Calculated properties

vacancy-ordered double perovskite Rb2SeBr6 by HSEsol -> theoretical smallest direct gap 2.793 eV, mh* (harmonic average over directions) 1.536 mₑ
WSn2 (space group Fddd) by PBEsol -> cell volume per atom 20 Å³/atom
Rh10SnGe5 (space group Pm) by r²SCAN -> lattice parameter a 5.537 Å, lattice constant b 3.995 Å, cell parameter along the c axis 10.44 Å, ρ 10.88 g/cc, average nearest-neighbor distance ⟨dNN⟩ 2.459 Å, lattice angle β of the conventional cell 92.94 °
TaW6Co (space group P4/mmm), on the lattice of TaW6Mo by v2-sregTM -> near-Fermi-level density of states (DOS, window half-width ≈ 0.2 eV) 0.547 states/eV per atom, spin polarisation of the electronic states near the Fermi level 4.42 %, largest local magnetic moment (spin contribution) 1.610 μB
Gd2Pd6In (space group P-3m1), ε_[0001] = +1.5%, uniaxial by PBEsol (remark: doubtful) -> near-Fermi-level density of states (DOS, window half-width ≈ 0.2 eV) 0.387 states/eV per atom
Zn2OCl2 (space group Fddd), +1.5% [001] uniaxial strain, lateral dimensions fixed by HSE06 -> theoretical energy band gap 3.9 eV
MoP2 (space group Pa-3) by r²SCAN -> Poisson's ratio νH in the Hill approximation 0.463, polycrystalline longitudinal sound velocity 5.232 km/s, vt (polycrystal) 1.379 km/s, θD from elastic constants 178.2 K
C5H5FIN (space group P21/m), at 3 GPa by HSE06+D3 -> cell volume per atom 11 Å³/atom
MgZrPd2 (space group P6_3/mmc) by HSE06 -> B0 127 GPa
double perovskite Ca2LaTaO6 by WC -> mh* (harmonic average over directions) 3.106 mₑ
ScPt5As (space group P4/mmm) by PBEsol (remark: without LO-TO splitting) -> highest-frequency Γ mode without LO–TO splitting 271 cm⁻¹
Mn3Cr3Ge2 (space group R32) by PBEsol -> heat of formation -0.1 eV atom⁻¹
IrCu5 (space group R32), -2.25% (10-10) biaxial strain, out-of-plane dimension fixed by r²SCAN -> average nearest-neighbor distance ⟨dNN⟩ 2.515 Å, minimum first-shell coordination distance d_min of Ir 2.529 Å, longest Ir bond length in the first coordination shell 2.560 Å
CrCu2 (space group I4/mmm) by PET-OMat-S (machine-learned potential) -> G_Hill 38.81 GPa, Young's modulus (Voigt–Reuss–Hill average) 104.5 GPa, maximum zone-centre vibrational frequency of the computational cell 240.3 cm⁻¹, Poisson's ratio νH in the Hill approximation 0.346
Ge5Si3 (space group P-4m2) by r²SCAN -> heat of formation 0.0 eV atom⁻¹
RbGeCl3 (space group R-3) by r²SCAN -> theoretical energy band gap 4.5 eV [measured: RbGeCl3 (P21/m): optical gap 3.9 eV (powder, UV-visible absorption edge)]
Fe8PtNi (space group P3m1) by PET-OMat-S (machine-learned potential) -> cell volume per atom 12 Å³/atom
Mg3Be2Se4Te (space group Imm2) by PET-OMAD-S (machine-learned potential) -> B0 49 GPa
AuCl3 (space group P21/c), at 0.5 GPa by B1WC -> theoretical energy band gap 2.3 eV
Ca3PbSe4 (space group P4/mmm) by r²SCAN -> θD from elastic constants 284.5 K
CaMn2N3 (space group Cmcm) by LDA -> near-Fermi-level density of states (DOS, window half-width ≈ 0.4 eV) 0.595 states/eV per atom
W3ZrS6Te2 (space group Imm2), +2% uniaxial strain along [001] by HSE06+D3(BJ) -> near-Fermi-level density of states (DOS, window half-width ≈ 0.4 eV) 0.226 states/eV per atom, energy relative to the unstrained structure 4.697 meV per atom, σ (uniaxial, tension positive) 3.812 GPa
TlGeS3 (space group P-31m) by r2SCAN+rVV10 -> theoretical energy band gap 0.4 eV
Li3UO4 (space group P2/c) by PBEsol0 (remark: doubtful: it includes the strain energy of another functional's geometry) -> total energy with respect to the I4/mmm-ordered phase 62.58 meV per atom
TiO2(B) (space group C2/m), +2.25% [001]/[010] shear strain by r²SCAN -> energy relative to the unstrained structure 1.191 meV per atom, shearing stress 1.420 GPa
Mg2SnHg2S5 (space group R3m), at 12 GPa by WC -> theoretical energy band gap 0.0 eV
C2H4Sb4 (space group P21/c), -1% biaxial strain in the (010) plane by HSE06+D3(BJ) -> near-Fermi-level density of states (DOS, window half-width ≈ 0.4 eV) 0.119 states/eV per atom
Ag2Al3 (space group P-3m1) by WC -> near-Fermi-level density of states (DOS, window half-width ≈ 0.2 eV) 0.327 states/eV per atom
CaMgPH (space group P6_3mc) by MACE-MPA-0 (machine-learned potential) -> cell volume per atom 19 Å³/atom
CaCl2 (space group Pnma) by HSE06 -> cell volume per atom 30 Å³/atom [measured: CaCl2 (Pnnm): volume 28.09 Å³/atom (diffraction)]
PtCo2Ni2Al5 (space group R3m) by r²SCAN (remark: doubtful: it includes the strain energy of another functional's geometry) -> heat of formation -0.7 eV atom⁻¹
FeCo4Ni2 (space group R3m) by PBEsol -> lattice parameter a 2.450 Å, cell parameter along the c axis 42.30 Å, ρ 9.264 g/cc, average nearest-neighbor distance ⟨dNN⟩ 2.444 Å, minimum first-shell coordination distance d_min of Ni 2.450 Å, longest Ni bond length in the first coordination shell 2.466 Å